DFT results

## zinc-blende boron phosphide, (110) surface, t_film = 4.8 Å
HSE06 results
remark: doubtful: the step to a band edge, which was taken from another method's bands, may not hold here
ionisation energy: 6.22 eV

## tetragonal CuO (cupric oxide) (P4₂/mmc, tetragonal), V_Cu⁰, in the oxygen-rich limit, using a cell of 32 atoms
MACE-MPA-0 (machine-learned potential) results
ΔE_f: -0.15 eV

## FeSb2 (Pnnm), (001) surface, 4.7 Å film
PBEsol results
total magnetic moment per atom: 0.54 μB per atom

## Mg2Ge3O8 (C2/m)
MACE-MPA-0+D3(BJ) (machine-learned potential) results
bulk modulus: 142 GPa

## bcc iron, (110) surface, t_film = 16.0 Å
optB88-vdW results
total magnetic moment per atom: 2.31 μB per atom

## SnO (Pmn21), sheet, 1 layer
HSE06 results
calculated E_g^dir: 3.718 eV
measured: bulk SnO (P4/nmm): smallest direct gap = 2.27 eV

## Ga2NAs (R3m)
revPBE+D3(BJ) results
remark: doubtful: it includes the strain energy of another functional's geometry
ΔH_f: -0.03 eV per atom

## orthorhombic TiO₂ (titanium dioxide) (Pnma, orthorhombic), (010) surface, t_film = 5.6 Å
revPBE results
electron affinity: 4.24 eV
measured: TiO2 (phase not stated): electron affinity = 4.1 eV (from conduction band minimum versus vacuum)

## rhombohedral O₂Ti₃ (R-3c, rhombohedral)
PBEsol results
ΔH_f: -2.24 eV per atom

## rhombohedral GaIn₂N₅Sc₂ (R3m, rhombohedral), S_N (next to 3 In and 3 Sc), substituted fraction x = 1/20
MACE-MPA-0 (machine-learned potential) results
energy of substitution: 1.43 eV

## trigonal Hf₃S₈Ti (P-3m1, trigonal), 2D sheet, layer count 3
r²SCAN results
calculated E_g^dir: 0.878 eV

## AlGaIn₄Se₆, 2D sheet
PBE results
calculated bandgap: 1.49 eV

## BN (F-43m), (110) surface, 16.6 Å film
r²SCAN results
ionisation energy: 6.95 eV

## trigonal AsGa₃PSb (P3m1, trigonal), Si_Ga (next to 1 As and 3 P), substituted fraction x = 1/12
PBE results
remark: doubtful
total magnetic moment per cell: 0.331 μB
largest local magnetic moment (spin contribution): 0.035 μB

## AlBBe, (110)-cut slab, approximately 9 Å thick
PBE results
calculated bandgap: 0.00 eV

## tetragonal Cu₆GaTi (P4/mmm, tetragonal), Li_Ga, substituted fraction x = 1/4
rev-vdW-DF2 results
mean density of states in a window of roughly ±0.4 eV centred on E_F: 0.660 states/eV per atom

## NaCrSe2 (R-3m)
SevenNet-0 (machine-learned potential) results
average volume per atom: 21.1 Å3/atom
measured: volume = 20.50 Å³/atom (300 K, diffraction)

## Ni3Sn (P63/mmc), (0001) surface, 4.2 Å film
PET-OMat-S (machine-learned potential) results
γ_surf: 1.33 J/m2

## triclinic GeO₈Si₂Sn (P1, triclinic), Al_Si (site 2 of 2), substituted fraction x = 1/4
r²SCAN results
energy of substitution: 2.72 eV

## InGa3Te2Se2 (P3m1), Sb substituting for Te (next to 3 In), 1 in 8
PBE+rVV10L results
remark: doubtful: the moment doesn't fit the electron count, so bands are partly filled on this k-mesh
total magnetic moment per cell: 0.525 μB
largest local magnetic moment (spin contribution): 0.107 μB

## rhombohedral CuCrS₂ (copper chromium disulfide) (R3m, rhombohedral), V_Cu⁰, relative to the pure elements, supercell of 28 atoms
r²SCAN results
ΔE_f: 0.36 eV

## InGa2Al2Sb5 (R3m), (11-20) surface, 8.9 Å film
r²SCAN results
calculated bandgap: 0.98 eV

## trigonal Ge₃SSeTe (P3m1, trigonal), (11-20) surface, t_film = 9.9 Å
LDA results
remark: doubtful: it includes the strain energy of another functional's geometry
γ_surf: 0.48 J/m2

## orthorhombic GaIn₂Sb₃ (Imm2, orthorhombic), (100) surface, t_film = 6.8 Å
r²SCAN results
mean nearest-neighbour distance: 2.723 Å
vertical distance between the film's topmost and bottommost nuclei: 5.132 Å
smallest interatomic separation: 2.635 Å

## trigonal Al₂AsP (P3m1, trigonal)
PBE+D3(BJ) results
calculated bandgap: 1.71 eV

## tetragonal B₂Nb₃ (P4/mbm, tetragonal)
PBEsol results
average volume per atom: 12.4 Å3/atom

## rhombohedral AlN₄ScY₂ (R-3m, rhombohedral), O_N (next to 3 Al and 3 Y), substituted fraction x = 1/16
LDA results
lattice parameter a: 3.216 Å
length of lattice vector c: 31.32 Å
average distance from the dopant site to its 6 nearest neighbors: 2.307 Å
relative change in volume per atom: -0.314 %

## β-gallium(II) sulfide
LDA results
average volume per atom: 20.6 Å3/atom
measured: volume = 21.57 Å³/atom (diffraction)

## tetragonal CaFe₂P₂ (I4/mmm, tetragonal), (101) surface, t_film = 3.6 Å
vdW-DF results
remark: doubtful
calculated bandgap: 0.00 eV

## monoclinic AsBaMoO₈P (Cm, monoclinic)
PBEsol results
largest local magnetic moment (spin contribution): 1.619 μB
mixing energy relative to BaMoP₂O₈ and BaMoAs₂O₈ in the C2/m structure: 4.634 meV atom⁻¹

## YCoC2 (Amm2)
revPBE results
mean density of states in a window of roughly ±0.2 eV centred on E_F: 0.404 states/eV per atom
average v_F: 2.289 10⁵ m/s

## monoclinic GaNbS₂Se₂ (Pm, monoclinic), 2D sheet, number of layers: 1
r2SCAN+D3(BJ) results
ΔH_f: -0.70 eV per atom